DFT results

Task: estimate the PBEsol result for Ni.
Answer: stiffness matrix element C44 151.0 GPa, largest atomic spin magnetic moment 0.673 μ_B, ν_VRH 0.293, aggregate compressional wave velocity VP 6.348 km s⁻¹, vt (polycrystal) 3.433 km s⁻¹ and Debye temperature (elastic) 522.8 K
In the lab, it shows a C44 of 124.2 GPa (single crystal, 300 K), an ordered moment of 0.6 μB (fcc, for Ni, 0 K, neutron diffraction), a Poisson's ratio of 0.31 (293 K), a longitudinal speed of sound of 6.04 km/s (polycrystal, 295 K), a transverse speed of sound of 2.96 km/s (from measured elastic properties) and a Debye temperature of 450 K (face-centered cubic, calorimetric, low-temperature specific heat).

Task: estimate the PBE result for neutral antisite germanium on the silicon sublattice (GeSi) in wurtzite SiGe (calculated in a cell of 36 atoms).
Answer: calculated width of the largest electronic gap close to EF 0.344 eV and calculated energy gap between occupied and unoccupied states 0.344 eV
Experiment gives Si0.5Ge0.5 (alloy, amorphous) an optical gap of 1.45 eV (film, hydrogenated a-Si,Ge:H, about 50 at.% Ge, glow discharge, Tauc plot).

Task: estimate the PBE result for a two-dimensional structure of PdPtSe₂S₂.
Answer: electron affinity (EA) 4.02 eV

Task: estimate the r²SCAN result for a neutral tungsten vacancy (VW) (next to 6 Se) in W₂SSe₃ [P3̄m1] (vs. pure elements, 36 atoms/cell) (remark: doubtful: it includes the strain energy of another functional's geometry).
Answer: formation energy 5.16 eV

Q: What does rev-vdW-DF2 give for a neutral germanium vacancy (VGe) (site 1 of 2) in GeSi₂C₂Sn [P3m1] (calculated in a cell of 48 atoms)?
A: The near-Fermi-level density of states (DOS, window half-width ≈ 0.4 eV) is 0.102 states/eV per atom.

Q: What does PBE give for Mo₂PAs₃ [Cm]?
A: The near-Fermi-level density of states (DOS, window half-width ≈ 0.4 eV) is 0.345 states/eV per atom.

Q: What does PBE give for BaSr₃F₄Cl₄ [I4mm]?
A: The mh* (harmonic average over directions) is 2.108 m_0, the arithmetic mean of the Voigt and Reuss shear moduli is 20.29 GPa, the VRH Young's modulus is 52.85 GPa, the maximum zone-centre phonon frequency ω_max of the modelled cell is 310.3 cm-1, the enthalpy of mixing ΔH_mix from the P4/nmm end members BaFCl and SrFCl is 10.38 meV atom⁻¹ and the ν_VRH is 0.302.

Q: What does PBEsol give for a (110) film of YSc2N3 (about 9 Å thick ({100} on the underlying cubic axes))?
A: The a-axis lattice constant is 4.628 Å, the lattice constant b is 13.78 Å, the average distance from each atom to its closest neighbor is 2.205 Å and the thickness between the outermost atoms is 7.130 Å.

Task: estimate the PBEsol result for In3GaAs2Sb2 [Cm].
Answer: arithmetic mean of the Voigt and Reuss shear moduli 25.22 GPa, VRH Young's modulus 65.11 GPa, ν_VRH 0.291, empirical-model Hv 3.808 GPa, aggregate compressional wave velocity VP 3.892 km s⁻¹ and vt (polycrystal) 2.113 km s⁻¹

Q: What does PBEsol give for LiSrAl₂InP₄ [P4̄2m] (remark: doubtful: the cell and its end members may not have kept one structure)?
A: The enthalpy of mixing ΔH_mix from the P4̄3m end members LiSrIn₃P₄ and LiSrAl₃P₄ is -12.29 meV atom⁻¹.

Task: estimate the PBEsol result for Ta₃ZrNb₂Sn₂ [Pmm2].
Answer: mass density 11.76 g/cm3, average distance from each atom to its closest neighbor 2.687 Å, a-axis lattice constant 5.266 Å, lattice constant b 5.372 Å, c-axis lattice parameter 5.278 Å and average distance d_avg from Nb to the 14 nearest atoms 3.088 Å

Task: estimate the r²SCAN+D3(BJ)-ATM result for a two-dimensional structure of InGaSe₂ [Pm] (2-layer slab).
Answer: E_vac − E_VBM 5.83 eV